Calculated properties

Within r2SCAN+D3(BJ), wurtzite GaP is found to have a bulk modulus B0 of 93 GPa. When GaP (F-43m) is measured, the bulk modulus is 91.43 GPa.

Hg3Cd5S4Se4 (R3m, rhombohedral) was studied in PET-OMat-S (machine-learned potential), where its bulk modulus B0 equals 47 GPa.

CaY2Se4 (Fd-3m, cubic) was studied in DFT-PBE, where its bulk modulus B0 equals 48 GPa.

WZ InP was studied in PBEsol+D3(BJ), where its bulk modulus B0 equals 69 GPa. Experiment gives InP (F-43m) a bulk modulus of 71 GPa (from measured elastic constants).

Within MACE-MPA-0 (machine-learned potential), TiHfSr2O6 (Amm2, orthorhombic) is found to have a bulk modulus B0 of 134 GPa.

Within DFT-PBE, inverse perovskite InSc3C is found to have a bulk modulus B0 of 98 GPa.

Within DFT-PBEsol, Ta2LuYO8 (P2, monoclinic) is found to have a bulk modulus B0 of 153 GPa.

cubic HfO2 was studied in SevenNet-0 (machine-learned potential), where its bulk modulus B0 equals 239 GPa. Measurements on HfO2 (PbCl2 type, Pnma) find a bulk modulus of 340 GPa.

Within PET-MAD-S 1.6 (machine-learned potential), Al3PAsSb (P3m1, trigonal) is found to have a bulk modulus B0 of 64 GPa.

Pd4Fe (R-3m, rhombohedral) was studied in EAM (force field), where its bulk modulus B0 equals 187 GPa.

Within SevenNet-l3i5 (machine-learned potential), ordered Sn0.2Si0.8C (R3m, rhombohedral) is found to have a bulk modulus B0 of 209 GPa.

Within MACE-MPA-0 (machine-learned potential), ZnCl2 (I-42d) is found to have a bulk modulus B0 of 7 GPa. As measured, ZnCl2 (phase not stated) has a bulk modulus of 15.1 GPa (low-pressure phase).

rock-salt ZrC was studied in DFT-PBE, where its bulk modulus B0 equals 224 GPa. Experiment gives it a bulk modulus of 223 GPa (cubic, 293 K, polycrystal average from single-crystal data).

Within WC, c-Si is found to have a bulk modulus B0 of 90 GPa. As measured, Si (Fd-3m) has a bulk modulus of 102 GPa (diamond structure, single crystal).

Ba2InTaO6 (P4/mmm) was studied in PET-OMAD-S (machine-learned potential), where its bulk modulus B0 equals 145 GPa.

Within EAM (force field), γ′-Ni3Ti is found to have a bulk modulus B0 of 141 GPa.